Ni3Sn2Bi2 (#12) | r²SCAN | density of states within about 0.2 eV of the Fermi energy 0.430 states/eV per atom
D022 TaPd3 (#139) | PBEsol | density of states within about 0.2 eV of the Fermi energy 0.354 states/eV per atom | average Fermi velocity 5.330 10⁵ m/s | isotropically averaged Drude plasma energy 4.474 eV | in-plane Drude plasma frequency 4.681 eV | c-axis Drude plasma frequency 4.028 eV | ρ_0λ averaged over transport directions 14.87 10⁻¹⁶ Ω m²
MnNi4Co5 (#156) | PBEsol | density of states within about 0.2 eV of the Fermi energy 1.236 states/eV per atom | DOS spin polarization near E_F -45.11 % | maximum local spin moment 1.712 μB
InGaNAs (#156), +2.4% uniaxial strain parallel to [0001] | r²SCAN | density of states within about 0.2 eV of the Fermi energy 0.105 states/eV per atom
MgAg (#166) | PBEsol+SOC | density of states within about 0.2 eV of the Fermi energy 0.319 states/eV per atom
MoReTe4 (P-6m2), at 3 GPa | PBE | density of states within about 0.2 eV of the Fermi energy 0.583 states/eV per atom
W2ReS6, 2D sheet | PBEsol | density of states within about 0.2 eV of the Fermi energy 0.500 states/eV per atom
α-germanium | PBEsol | density of states within about 0.2 eV of the Fermi energy 0.019 states/eV per atom
Sn2GeSi (#25), (001) biaxial strain, ε_∥ = +1%, ε_⊥ = 0 | LDA | density of states within about 0.2 eV of the Fermi energy 0.064 states/eV per atom | strain energy per atom 1.958 meV atom⁻¹ | average in-plane stress (tensile positive) 1.301 GPa
Pd5NiGe3 (Amm2), -2.4% biaxial strain in the (001) plane, other dimensions held | PBEsol | density of states within about 0.2 eV of the Fermi energy 0.221 states/eV per atom | strain energy per atom 21.62 meV atom⁻¹ | average in-plane stress (tensile positive) -10.69 GPa
PbTi3Ge4 (Amm2), on the lattice of PbSi3Ge4 | PBE | density of states within about 0.2 eV of the Fermi energy 0.817 states/eV per atom | DOS spin polarization near E_F 21.15 % | maximum local spin moment 0.386 μB
SrIn2Al2 (#44) | PBE+SOC | density of states within about 0.2 eV of the Fermi energy 0.248 states/eV per atom
LiIn7 (P-6m2) | r²SCAN | density of states within about 0.2 eV of the Fermi energy 0.397 states/eV per atom
Fe2CoCu (#47), using the Fe2CoPd cell parameters | WC | density of states within about 0.2 eV of the Fermi energy 0.982 states/eV per atom | average Fermi velocity 2.513 10⁵ m/s | DOS spin polarization near E_F -64.96 % | maximum local spin moment 2.655 μB
LiCrNBr (#187), external pressure of 4 GPa | PBE+D3(BJ) | density of states within about 0.2 eV of the Fermi energy 0.459 states/eV per atom | DOS spin polarization near E_F 82.99 % | maximum local spin moment 2.094 μB
MgGdIr4 (F-43m), on the lattice of MgGdNi4 | PBEsol | density of states within about 0.2 eV of the Fermi energy 0.832 states/eV per atom | DOS spin polarization near E_F 4.60 % | maximum local spin moment 6.751 μB
MnAuSb (F-43m) | PBEsol (remark: not the ground state) | density of states within about 0.2 eV of the Fermi energy 0.478 states/eV per atom | average Fermi velocity 4.591 10⁵ m/s | DOS spin polarization near E_F -38.91 % | maximum local spin moment 4.092 μB [experiment: ordered moment = 4.2 μB (for Mn)]
AuSn3 (#139) | r²SCAN | density of states within about 0.2 eV of the Fermi energy 0.448 states/eV per atom
Nb3N2 (#166), +3% biaxial strain parallel to (0001) | LDA | density of states within about 0.2 eV of the Fermi energy 0.523 states/eV per atom
α-iron, +2% biaxial strain parallel to (001) | LDA | density of states within about 0.2 eV of the Fermi energy 0.981 states/eV per atom | average Fermi velocity 4.088 10⁵ m/s | DOS spin polarization near E_F 42.56 % | maximum local spin moment 2.091 μB | strain energy per atom 8.863 meV atom⁻¹ | average in-plane stress (tensile positive) 6.724 GPa [experiment: unstrained Fe (bcc, Im-3m): ordered moment = 2.22 μB (for Fe, polarised neutron diffraction)]
WAsI (P-6m2), at 2 GPa | PBE+D3(BJ) | density of states within about 0.2 eV of the Fermi energy 0.715 states/eV per atom
CrF2 (chromium difluoride) (#136) | PBEsol (remark: not the ground state) | density of states within about 0.2 eV of the Fermi energy 0.536 states/eV per atom | maximum local spin moment 3.450 μB [experiment: CrF2 (distorted rutile, P21/c): ordered moment = 3.96 μB (for Cr)]
Si2CSn (#25) | r²SCAN+rVV10 | density of states within about 0.2 eV of the Fermi energy 0.242 states/eV per atom | average Fermi velocity 8.788 10⁵ m/s
Cu (Fm-3m), at 6 GPa | WC | density of states within about 0.2 eV of the Fermi energy 0.292 states/eV per atom | average Fermi velocity 10.99 10⁵ m/s